First-principles data

| compound | space group | system | theory | remark | highest zone-center phonon frequency [cm⁻¹] | experiment |
|---|---|---|---|---|---|---|
| ZnBiI | Cmcm, #63 | uniaxial strain ∥ [001]: +1.6%, transverse dimensions constant | MACE-MPA-0+D3(BJ) (machine-learned potential) | without LO-TO splitting | 167 | - |
| r-BN | - | at 4.5 gigapascals | GFN1-xTB (tight binding) | without LO-TO splitting | 1275 | BN (rhombohedral, ABC stacking, R3m) at ambient pressure: highest zone-centre phonon = 1366 cm⁻¹ (powder, Raman spectroscopy) |
| NaRhSe₂ | P3̄m1, #164 | - | PBEsol | without LO-TO splitting | 245 | - |
| GaAl₂BN₄ | I4̄2m, #121 | at 6 gigapascals | r2SCAN | without LO-TO splitting | 833 | - |
| Sr₁₀MgCd | I4/mmm, #139 | in the Ca₁₀MgCd lattice | r2SCAN | without LO-TO splitting | 204 | - |
| CsZnI₃ | Cmc2₁, #36 | at 6 gigapascals | PBEsol | without LO-TO splitting | 227 | - |
| Ba₂CaAl | P4/mmm, #123 | - | PBEsol | without LO-TO splitting | 176 | - |
| Li₃TaSe₂Te₂ | Cmm2, #35 | -0.75% [010] uniaxial strain | PBEsol | without LO-TO splitting | 390 | - |
| Li5Pd | P-62m | - | HSE06 | without LO-TO splitting | 419 | - |
| Ca₂SnSe₂S | Imm2, #44 | ε_biax = +0.75% in the (001) plane | r2SCAN | without LO-TO splitting | 212 | - |
| CaLuS₂ | P4/mmm, #123 | - | LDA | without LO-TO splitting | 350 | - |
| Al₄NAs₃ | Amm2, #38 | ε_biax = +3% in the (010) plane | PBEsol | without LO-TO splitting | 547 | - |
| CdInAsS | R3m, #160 | in the CdInPS lattice | PET-OMAD-S (machine-learned potential) | without LO-TO splitting | 293 | - |
| Th4N4BrF3 | I4mm | - | r2SCAN | without LO-TO splitting | 684 | - |
| InAs | Pa-3 | - | r2SCAN | without LO-TO splitting | 215 | InAs (F-43m): highest zone-centre phonon = 216.3 cm⁻¹ (Raman line scan) |
| HgBeS₂ | Cm, #8 | - | PBEsol | without LO-TO splitting | 555 | - |
| Be2Cd2SeTe3 | Fmm2 | - | PBEsol | without LO-TO splitting | 461 | - |
| Ta₃Te | Pm3̄n, #223 | - | LDA | without LO-TO splitting | 232 | - |
| TiSe₂Cl₂ | P1̄, #2 | - | HSE06+D3 | without LO-TO splitting | 372 | - |
| Ti₅VAl₂C₄ | P3̄m1, #164 | - | PBEsol | without LO-TO splitting | 696 | - |
| Al2ZnGeN4 | I-4 | - | HSE06 | without LO-TO splitting | 746 | - |
| Nb₂Pt | I4/mcm, #140 | at 12 gigapascals | AM05 | without LO-TO splitting | 295 | - |
| La₂Au₄Zn₂GaSn | C222, #21 | - | r2SCAN | without LO-TO splitting | 188 | - |
| GeSiC2 | P-6m2 | -0.5% uniaxial strain along [11-20] | rev-vdW-DF2 | without LO-TO splitting | 920 | - |
| KTlTeSe₄ | Cm, #8 | - | r2SCAN | without LO-TO splitting | 256 | - |
| FeGe₂ | P4₂/mnm, #136 | - | SevenNet-0 (machine-learned potential) | without LO-TO splitting | 315 | - |
| GaIn₃P₄ | Pmn2₁, #31 | - | r2SCAN | without LO-TO splitting | 359 | - |
| BaSbH | R3m, #160 | - | PET-MAD-S 1.6 (machine-learned potential) | without LO-TO splitting | 1796 | - |
| FeBi₂ | Pnnm, #58 | - | MACE-MPA-0 (machine-learned potential) | doubtful: it relaxed to a cell whose proportions differ from the given one's by over 8%; without LO-TO splitting | 192 | - |
| ZnN₂F₂ | C2/m, #12 | at 0.5 gigapascals | r²SCAN+D3(BJ) | without LO-TO splitting | 2423 | - |
| YAlGa | P6̄m2, #187 | - | GAM | doubtful: it relaxed to a cell whose proportions differ from the given one's by over 8%; without LO-TO splitting | 349 | - |
| Hf₂PdAl₃ | R3̄m, #166 | - | PBEsol | without LO-TO splitting | 475 | - |